DFT results

When the point defect P_{Se} (next to 3 Cd and 1 Mn) in CdMnSe2 [Cm] (1 in 16) is calculated with DFT (PBEsol), the net spin magnetisation per cell is 1 μ_B and the largest local magnetic moment (spin contribution) is 4.011 μ_B.

We ran PET-OMat-S (machine-learned potential) on the point defect V_{Al}[0] in CsCl-type IrAl (32-atom cell, Al-rich) and found that its ΔEf is 1.8 eV.

When the point defect Cd_{i}[0] in CdHgSTe [R3m] (28-atom cell) is calculated with DFT (PBEsol), the largest displacement of a host atom is 1.625 Å.

When Ni substituting for Co in Fe7Co [Im-3m] (1 in 4) is calculated with DFT (PBEsol), the D(E) averaged from about 0.4 eV below to about 0.4 eV above EF is 0.894 states/eV per atom, the electron spin polarization in an energy window around EF is 13.98 %, the net spin magnetisation per cell is 70.56 μ_B and the largest local magnetic moment (spin contribution) is 2.372 μ_B.

We ran DFT (LDA) on a neutral Ga-on-Pd antisite in Pd3Ga7 [Im-3m] (40-atom cell) and found that its D(E) averaged from about 0.4 eV below to about 0.4 eV above EF is 0.220 states/eV per atom.

When In3PAsSb [Imm2] is calculated with DFT (PBEsol), the volume per atom is 29 Å^3/atom.

As measured, InP0.6As0.4 (alloy, F-43m) has a band gap of 0.93 eV (film, 4 K, photoluminescence). When the point defect V_{In}[0] (site 3 of 5) in ordered InP0.6As0.4 [Cm] (30-atom cell) is calculated with hybrid DFT (HSE06), the calculated maximum bandgap in the neighbourhood of the Fermi energy is 0.411 eV, the net spin magnetisation per cell is 0.999 μ_B and the largest local magnetic moment (spin contribution) is 0.144 μ_B.

When a sheet of 1T-CrTe2 [P-3m1] (3 layers) is calculated with rVV10, the mean nearest-neighbour distance is 2.724 Å, the separation of the outermost nuclei along the surface normal is 15.73 Å and the average interlayer spacing is 6.257 Å.

When the point defect V_{Sn}[0] (site 2 of 2) in PbSn3O8 [Cmmm] (24-atom cell) is calculated with PBE+D3(BJ), the net spin magnetisation per cell is 4 μ_B and the largest local magnetic moment (spin contribution) is 0.595 μ_B.

When PbSiGe2(100) [Pmn21] (4.2 Å film) is calculated with DFT (PBE), the D(E) averaged from about 0.2 eV below to about 0.2 eV above EF is 0.582 states/eV per atom.

When Ge3C [P3m1] is calculated with PET-MAD-S 1.6 (machine-learned potential), the E_f is 0.6 eV atom⁻¹.

When Sc2GaN3 [Cmc21] is calculated with DFT (r2SCAN), the calculated energy gap is 1.4 eV.

We ran DFT (PBE) on Hf3P2S3 [P-62m] and found that its E_f is -1.1 eV atom⁻¹.

When the (001) facet of PdTe2 (palladium ditelluride) [Pa-3] (10.2 Å film) is calculated with DFT (PBE), the mean nearest-neighbour distance is 2.726 Å, the distance between the top and bottom atomic planes of the slab is 8.536 Å and the smallest interatomic separation is 2.709 Å.

When FePdNi(010) [Imm2] (8.8 Å film) is calculated with DFT (LDA), the D(E) averaged from about 0.2 eV below to about 0.2 eV above EF is 1.091 states/eV per atom, the electron spin polarization in an energy window around EF is -67.58 % and the largest local magnetic moment (spin contribution) is 2.977 μ_B.

When the (110) surface of MnNiAl2 [P4/mmm] (7.8 Å film) is calculated with DFT (LDA), the net magnetic moment μ is 0.6 Bohr magnetons per atom.

We ran PET-OMAD-S (machine-learned potential) on a neutral Hf vacancy in HfTi2N3 [P-3m1] (24-atom cell, from the pure elements) and found that its ΔEf is 2.9 eV.

When the point defect V_{B}[0] in MnB2 (manganese diboride) [P6/mmm] (24-atom cell) is calculated with DFT (LDA), the D(E) averaged from about 0.4 eV below to about 0.4 eV above EF is 0.389 states/eV per atom, the net spin magnetisation per cell is 0.000 μ_B and the largest local magnetic moment (spin contribution) is 1.918 μ_B.

We ran DFT (r2SCAN) on the (100) surface of SnSi2CGe2 [I-4m2] (7.3 Å film) (remark: doubtful: it includes the strain energy of another functional's geometry) and found that its γ_surf is 0.6 J m⁻².

When the point defect V_{Au}[0] in SrAu2O4 [I41/a] (28-atom cell) is calculated with DFT (r2SCAN), the mean outward NN displacement Δr around the defect is 0.166 Å and the largest displacement of a host atom is 0.238 Å.

When the point defect Ga_{Mo}[0] in Mo2GaC MAX phase (32-atom cell) is calculated with DFT (PBEsol), the mean outward NN displacement Δr around the defect is -0.041 Å and the largest displacement of a host atom is 0.095 Å.

We ran revTPSS on NaBiS2 (sodium bismuth sulfide) [Fdd2] (remark: doubtful: it includes the strain energy of another functional's geometry) and found that its E_f is -0.8 eV atom⁻¹.

We ran optB88-vdW on the (100) surface of FeB-type HfSi [Pnma] (3.5 Å film) and found that its γ_surf is 2.5 J m⁻².

When the (100) surface of Li2GeO3 [Cmc21] (14.4 Å film) is calculated with rigid-ion Morse (force field), the γ_surf is 0.7 J m⁻².

We ran DFT (PBEsol) on a (110)-oriented slab of AlAs (aluminum arsenide) (about 14 Å thick, with P for the outermost As) and found that its electron affinity χ is 4.7 eV.

When I substituting for Se in Se [Pbam] (3.12% I) is calculated with PBEsol+SOC (remark: doubtful), the D(E) averaged from about 0.4 eV below to about 0.4 eV above EF is 0.436 states/eV per atom.

We ran DFT (PBE) on the point defect Se_{S} in Pd4S (tetrapalladium sulfide) [P-421c] (1 in 8) and found that its D(E) averaged from about 0.4 eV below to about 0.4 eV above EF is 0.618 states/eV per atom.

When the point defect V_{Sn}[0] in Ba2TiSnO6 [Fm-3m] (40-atom cell) is calculated with hybrid DFT (HSE06) (remark: doubtful), the net spin magnetisation per cell is 4 μ_B.

We ran r2SCAN+D3(BJ) on an ultrathin sheet of H4CdZnO4 [P2/m] (2 layers) and found that its cleavage energy is 0.6 J m⁻².

We ran DFT (PBE) on a sheet of W2MoTe2SSe3 (remark: doubtful) and found that its valence band maximum below the vacuum level is 4.9 eV.

We ran r2SCAN+rVV10 on an ultrathin sheet of SnPtS2Se2 [P2/m] (1 layer) and found that its cleavage energy is 0.3 J m⁻².

We ran AM05 on Cu2AgTeS3Cl [Cm] and found that its volume per atom is 21 Å^3/atom.